Computed values

According to vdW-DF-C09, Si2CGe (space group R3m) (under +0.5% of biaxial strain in the (0001) plane (on the ordered crystal's own axes)) has a mean density of states in a window of roughly ±0.4 eV centred on EF of 0.196 states/eV per atom. At the DFT-PBEsol level, Pt8GeSi7 (space group Pm) shows an a-axis lattice constant of 5.608 Å, a length of lattice vector b of 7.239 Å, a c-axis length of 5.934 Å, a calculated density of 12.62 g/cc, a ⟨dNN⟩ of 2.426 Å and a β (conventional cell) of 90.09 °. At the DFT-PBE level, a (100) slab of Sr₂TiSnO₆ (space group I4/m) (5.7 Å thick layer) shows an ionization potential (IP) of 5.38 eV. According to PET-OMAD-S (machine-learned potential), the (110) surface of SrPdCdGa2 (space group P4/nmm) (8.8 Å film) has a surface formation energy of 0.83 J/m². At the LAK level, InGaNAs (space group P3m1) shows a mean density of states in a window of roughly ±0.4 eV centred on EF of 0.084 states/eV per atom. At the DFT-PBE level, zinc incorporated on the palladium sublattice (Zn_Pd) in FePd (iron palladium) (space group R3̄m) (substitution level 1/16) shows an a-axis lattice constant of 2.704 Å, a c-axis length of 13.10 Å, a mean dopant–neighbour distance over the 12 closest atoms of 2.678 Å and a change in cell volume per atom of -0.507 %. At the DFT-r2SCAN level, zinc incorporated on the aluminum sublattice (Zn_Al) in wurtzite aluminum arsenide (space group P6₃mc) (substitution level 1/18) (remark: doubtful) shows a substitutional energy of 1.39 eV. According to DFT-PBE, hafnium incorporated on the tungsten sublattice (Hf_W) in WGeSi (space group I4mm) (substitution level 1/9) (remark: doubtful: it includes the strain energy of another functional's geometry) has a substitutional energy of -0.51 eV. At the MEAM (force field) level, Pt₃Ni₄ (space group C2/m) shows a minimum optical phonon frequency ω_min at the Γ point (imaginary modes negative) of 95.41 1/cm. At the DFT-PBE level, a (001) slab of Ni (nickel) (space group Fm3̄m) (7.0 Å thick layer) shows a surface formation energy of 2.22 J/m². In the lab, Ni (Fm-3m) shows a mean surface energy of 2.28 J/m² (solid-vapor surface). According to HSE06@PBE, a (0001) slab of β-silicon nitride (space group P6₃/m) (4.4 Å thick layer) has a calculated direct band gap of 2.751 eV. In the lab, bulk Si3N4 (cubic spinel, Fd-3m) shows a band gap of 4.8 eV (powder, soft X-ray absorption and emission spectroscopy). According to HSE06@PBE, the (100) surface of Ga2PAs (space group C2/m) (13.1 Å film) has an ionization potential (IP) of 4.81 eV. According to MACE-MPA-0 (machine-learned potential), PbSiGeC (space group I2₁2₁2₁) has a formation enthalpy of 0.46 eV per atom. At the DFT-r2SCAN level, a neutral calcium-on-mercury antisite defect (Ca_Hg) in CaHg (space group Cmmm) (biaxial ε∥ = +1% on (110), 32 atoms/cell) (remark: doubtful) shows a mean density of states in a window of roughly ±0.4 eV centred on EF of 0.580 states/eV per atom. According to DFT-r2SCAN, a neutral titanium vacancy (V_Ti) in A15 Ti₃Au (cell size N_atoms = 32) has an avg. 1NN radial relaxation around the defect (+ outward, − inward) of -0.023 Å and a maximum change in position of a host atom of 0.247 Å. At the r2SCAN+D3(BJ) level, an ultrathin sheet of WSSe (space group P3̄m1) (layer number N = 1) (remark: doubtful) shows an ionization potential (IP) of 5.97 eV.